Simulation summary

When a (001) surface slab of aluminum (t ≈ 10 Å, outermost Al atoms replaced with Ag) is calculated with PBEsol+SOC, the calculated Eg is 0.00 eV. When the (10-10) surface plane of L11 CuNi (R-3m) (6.4 Å thick film) is calculated with DFT-PBEsol, the N(E) within ~0.2 eV of EF is 1.273 states/eV per atom. We ran DFT-PBEsol on Pd_{Si}⁰ (next to 2 Ni, 1 Pd, 3 Si and 4 Ti) in NiPdTi2Si4 (Pm) (calculated in a cell of 32 atoms) and found that its mean radial shift ⟨Δr⟩ of the defect's first neighbours (negative if inward) is 0.034 Å and its largest displacement of a host atom is 0.160 Å. When the (0 1 0) surface plane of Al2Ni (P2_1/m) (4.2 Å thick film) is calculated with DFT-PBE, the calculated Eg is 0.00 eV. We ran SevenNet-0 (machine-learned potential) on a neutral C vacancy (next to 2 Nb and 4 Ta) in TaNbC2 (P4/mmm) (32-atom cell, from the pure elements) and found that its defect formation enthalpy ΔHf is 0.51 eV. When Re_{Ti}⁰ in ReTi2B2 (P4/mbm) (calculated in a cell of 30 atoms) is calculated with DFT-PBEsol, the mean radial shift ⟨Δr⟩ of the defect's first neighbours (negative if inward) is -0.008 Å and the largest displacement of a host atom is 0.024 Å. When an isolated sheet of Mo3Se2S4 is calculated with AM05 (remark: doubtful: it includes the strain energy of another functional's geometry), the mixing enthalpy ΔH_mix with respect to MoSe2 and MoS2 in the same 2D structure is -2.570 meV/atom. We ran r2SCAN+rVV10 on an isolated sheet of silicon carbide (P-6m2) (N = 3 layers) and found that its VBM depth below vacuum is 5.32 eV. In experiments on SiC (phase not stated), the ionisation energy is 6.5 eV (approximate value). When beryllium (Cmcm) is calculated with DFT-PBE, the volume per atom is 7.9 A^3/atom. When Be (P63/mmc) is measured, the volume is 8.11 Å³/atom (diffraction). We ran DFT-PBEsol on the (110) surface of Ru2CoNi (Pmmm) (4.2 Å film) and found that its work function Φ is 5.23 eV. We ran DFT (LDA) on Cl_{Se} in ordered Cd0.75Hg0.25Se0.25Te0.75 (R3m) (1 of 4 replaced) (remark: doubtful) and found that its substitution energy E_sub is -0.04 eV. We ran DFT-PBE on a (001) surface slab of CoIrSi2 (roughly 9 angstroms thick) and found that its lattice parameter a is 4.599 Å, its cell length b is 4.633 Å, its mean NN distance is 2.358 Å and its z_max − z_min of the atomic positions is 7.560 Å. When Cl_{S} (next to 3 Cd and 1 Hg) in HgCd2S2Te (P3m1) (1 of 8 replaced) is calculated with PBE+D3(BJ) (remark: doubtful: it includes the strain energy of another functional's geometry), the substitution energy E_sub is 0.27 eV. When the (0 1 0) surface plane of CdLa2Si (Amm2) (9.1 Å thick film) is calculated with DFT (LDA) (remark: doubtful: it includes the strain energy of another functional's geometry), the surface energy per unit area is 1.09 J m⁻². We ran DFT-r2SCAN on Sb_{Si} (site 3 of 3) in ordered PtGe0.25Si0.75 (Pm) (1 of 12 replaced) (remark: doubtful: it includes the strain energy of another functional's geometry) and found that its substitution energy E_sub is 1.28 eV. We ran DFT-r2SCAN on the (11-20) surface plane of AlGa2AsSb2 (P3m1) (6.4 Å thick film) and found that its VBM depth below vacuum is 5.09 eV.